With PBEsol0, we obtain for LiTeO3F (space group C2/m) a calculated band-gap energy of 4.89 eV.
Calculations on half-Heusler NiZrGe (space group F-43m) (under biaxial strain of -1.5% in the (001) plane) with DD-RSH-CAM yield a calculated band-gap energy of 0.48 eV.
With DD-r²SCANH, we obtain for ordered Ca0.25Sr0.75S (space group P4/mmm) a calculated band-gap energy of 4.28 eV.
Calculations on CaSrGe (space group F-43m) with HSE06 yield a calculated band-gap energy of 0.93 eV.
Calculations on BiLi2SbO4 (space group P2/m) with HSE06 yield a calculated band-gap energy of 1.25 eV.
With HSE03+SOC, we obtain for ordered ZnS0.2Te0.8 (space group R3m) a calculated band-gap energy of 1.00 eV.
With B3LYP, we obtain for antifluorite magnesium methanide (under biaxial strain of +1.5% in the (110) plane) a calculated band-gap energy of 2.05 eV.
Calculations on Zn4MoHf (space group F-43m) with r2SCAN yield a calculated band-gap energy of 0.00 eV.
Calculations on TaZr2C3 (space group Immm) with HSE06 yield a calculated band-gap energy of 0.00 eV.
Calculations on Al2Ni3Co (space group P2/m) with HISS (remark: doubtful: it relaxed to a cell whose proportions differ from the given one's by over 8%) yield a calculated band-gap energy of 0.00 eV.
With PBE0, we obtain for RuYNaH6 (space group F-43m) a calculated band-gap energy of 4.71 eV.
Calculations on TaO (space group R-3m) (at 4 GPa) with vdW-DF3-opt1 yield a calculated band-gap energy of 0.00 eV.
With GW (G₀W₀@HSE06), we obtain for ordered Zn0.5Cd0.5Se (space group Cm) (pressurized to 1 GPa) a calculated band-gap energy of 2.28 eV. As measured, Zn0.5Cd0.5Se (alloy, F-43m) at ambient pressure has a band gap of 2.1 eV (experimental value quoted from Adachi's 2009 compilation).
Calculations on ordered Si0.125Ge0.875 (space group P-4m2) (uniaxial [110] strain of -1%) with PBEsol (remark: doubtful: the gap is so narrow that the bands may be crossed or inverted) yield a calculated band-gap energy of 0.11 eV.
Calculations on InGa2AlAs4 (space group I-42m) with HSE06 yield a calculated band-gap energy of 1.30 eV.
With HSE06, we obtain for Ag2NaCl3 (space group I4/mmm) a calculated band-gap energy of 2.89 eV.
Calculations on Al3PSb2 (space group I-4m2) (-4.5% biaxial strain in (001), no Poisson relaxation) with r2SCAN yield a calculated band-gap energy of 0.96 eV.
Calculations on TiSiO4 (space group I-4m2) (on the lattice of TiGeO4) with r2SCAN yield a calculated band-gap energy of 2.42 eV.
With ωB97X, we obtain for Hg4Mg2Se5S (space group Cm) a calculated band-gap energy of 5.36 eV.
With PBEsol, we obtain for cubic indium mononitride (under biaxial strain of -2.4% in the (001) plane) a calculated band-gap energy of 0.00 eV. Measurements on unstrained InN (zincblende, F-43m) find a band gap of 0.61 eV (direct).
Calculations on Ga2PdRuTi2 (space group P-6m2) (pressurized to 12 GPa) with HSEsol yield a calculated band-gap energy of 0.00 eV.
With QSGW, we obtain for zincblende beryllium monosulfide (under biaxial strain of +2% in the (110) plane) a calculated band-gap energy of 4.93 eV. In the lab, unstrained BeS (F-43m) shows a band gap of 5.5 eV.
Calculations on Al4NAs3 (space group Amm2) with LDA yield a calculated band-gap energy of 0.00 eV.
Calculations on ordered In0.2Al0.8P0.2As0.8 (space group R3m) (under biaxial strain of +2% in the (0001) plane) with HSE06 yield a calculated band-gap energy of 1.70 eV.